Calculated properties

When In2Ge2O7 (C2/m) is measured, the band gap is 4.43 eV. r²SCANh predicts that thortveitite-type In2Ge2O7 [C2/m] has a theoretical band gap of 3.72 eV.
Measurements on PtS (P42/mmc) find a formation enthalpy of -19.86 kcal/mol (298 K). optB86b-vdW gives PtS [R-3m] an energy of formation of -0.28 eV per atom.
Boltzmann equation in the hybrid HSE06, with N's mass set to 7 predicts that trigonal ZnHfN2 [P3m1] (temperature: 300, mass of: N, mass: 7.0) has a share of the lattice thermal conductivity that is tunnelling between modes at 300 K by the Boltzmann equation in HSE06, with one element's mass changed of 1.74 %, a share of the heat-carrying phonons' scattering that is by four-phonon collisions at 300 K by the Boltzmann equation in HSE06, with one element's mass changed of 7.9 %, a free path beyond which half of the heat is carried at 300 K by the Boltzmann equation in HSE06, with one element's mass changed of 44.1 nm, a lattice thermal conductivity along a at 300 K by the Boltzmann equation in HSE06, with one element's mass changed of 11.85 W/(m K), a lattice thermal conductivity along b at 300 K by the Boltzmann equation in HSE06, with one element's mass changed of 11.85 W/(m K) and a lattice thermal conductivity along c at 300 K by the Boltzmann equation in HSE06, with one element's mass changed of 10.17 W/(m K).
DFT-r2SCAN predicts that a (110) slab of InSb has a surface energy of 0.45 J/m².
DD-r²SCANH predicts that cubic Sc3Al5O12 [Ia-3d] has a theoretical band gap of 7.16 eV.
DFT-r2SCAN predicts that a (013) slab of orthorhombic Ni2Pd [Immm] has a work function of 4.72 eV.
r²SCAN+U predicts that triclinic MgFeVMo3O14 [P1] has a largest longitudinal piezoelectric stress coefficient of 1.07 C/m², a largest longitudinal piezoelectric strain coefficient of 22.7 pC/N, a largest piezoelectric shear coefficient of 31.4 pC/N, a hydrostatic piezoelectric coefficient of 25.9 pC/N and a largest transverse coefficient e31,f of a clamped film of 0.87 C/m².
Measurements on CdFe2O4 (alloy, Fd-3m) find a smallest direct gap of 2.1 eV (film, 130 nm, optical absorption). DFT-HSE06 predicts that spinel CdFe2O4 has a theoretical least direct gap of 3.46 eV.
As measured, Pt3Ge2 (Pnma) has a volume of 15.83 Å³/atom (diffraction). DFT-r2SCAN predicts that orthorhombic Pt3Ge2 [Cmcm] has a volume of 16.2 Å³ per atom.
r²SCAN+U+rVV10 gives Bi17W3O34 [P1] (remark: without LO-TO splitting) a top optical phonon of 874 cm⁻¹.
AMSET without the carriers' screening of phonons (r²SCAN's bands fitted to HSE06's, with spin-orbit coupling) gives TlGaTe2 [I4/mcm] a share of polar phonons in the pure crystal's scattering of electrons at 900 K of 96 %, a ratio of the best axis's peak power factor with electrons at 900 K by AMSET to the worst axis's at that doping of 1.7, a peak power factor with electrons at 900 K by AMSET along the best axis of 18.3 μW/(cm K²), a conductivity with 10¹⁹ electrons per cm³ at 900 K by AMSET of 15 S/cm and a mobility with 10¹⁹ electrons per cm³ at 900 K by AMSET of 9 cm²/(V s).
DFT-HSE06 gives orthorhombic SrLa2BeO5 [Pna21] a theoretical least direct gap of 5.55 eV, a density of 6.36 g/cm³ and an energy above competing phases of -8 meV/atom.
r²SCAN, without spin-orbit coupling, at 300 K predicts that cubic CoAsS [P213] has a density-of-states mass of the electrons of 7.00 mₑ and a density-of-states mass of the holes of 2.92 mₑ.
DFT-r2SCAN predicts that orthorhombic BiCu3O6 [Cmmm] has a largest atomic moment of 0.87 μB, a magnetisation of 0.42 T, a size of the spin polarisation at Fermi level of 96 % and a lead of parallel spins over the best other order of 14 meV per magnetic atom.
r²SCAN+U predicts that Ga2VO4 [P4122] has a net moment of 0.00 μB per atom.
DFT-r2SCAN gives cubic Cu4AgSn [F-43m] a density of 9.38 g/cm³, an energy above competing phases of 51 meV/atom, a cohesive energy of 3.57 eV/atom and a states at Fermi level of 0.39 per eV per atom.